BeLiAs in No. 129; the RPA on the volume (on r2SCAN's orbitals); RPA equilibrium volume 14.44 Å^3/atom [lab value: volume = 14.57 Å³/atom (diffraction)]
Al<sub>3</sub>Y<sub>5</sub>C<sub>4</sub> in No. 12; r2SCAN meta-GGA; crystal density 4.31 g/cm³; signed distance to the hull of all other phases (positive above) 143 meV/atom; crystal binding energy relative to isolated atoms 5.55 eV atom⁻¹; DOS at the Fermi level 0.23 per eV per atom
SO2 in Aea2; r2SCAN+D4; compression modulus 10 GPa
Ta<sub>7</sub>LuO<sub>19</sub> in No. 188; r2SCAN meta-GGA; shear modulus 60 GPa; Young's modulus 163 GPa
In<sub>2</sub>MgTe<sub>2</sub>Se<sub>2</sub> in No. 5; r2SCAN meta-GGA; crystal density 4.85 g/cm³; signed distance to the hull of all other phases (positive above) 35 meV/atom; crystal binding energy relative to isolated atoms 3.07 eV atom⁻¹
(101)-oriented ZrCu<sub>4</sub>Se<sub>4</sub> surface in No. 121; r2SCAN meta-GGA (remark: perhaps lowered by a distortion); γ<sub>surf</sub> 0.6 J/m²
PdZnLa<sub>2</sub>O<sub>6</sub> in No. 14; r2SCAN meta-GGA; compression modulus 160 GPa
zinc-blende InP in F-43m, (210) surface; r2SCAN meta-GGA; γ<sub>surf</sub> 0.9 J/m² [lab value: InP (F-43m): surface energy = 0.86 J/m² ((110) face, fracture surface energy)]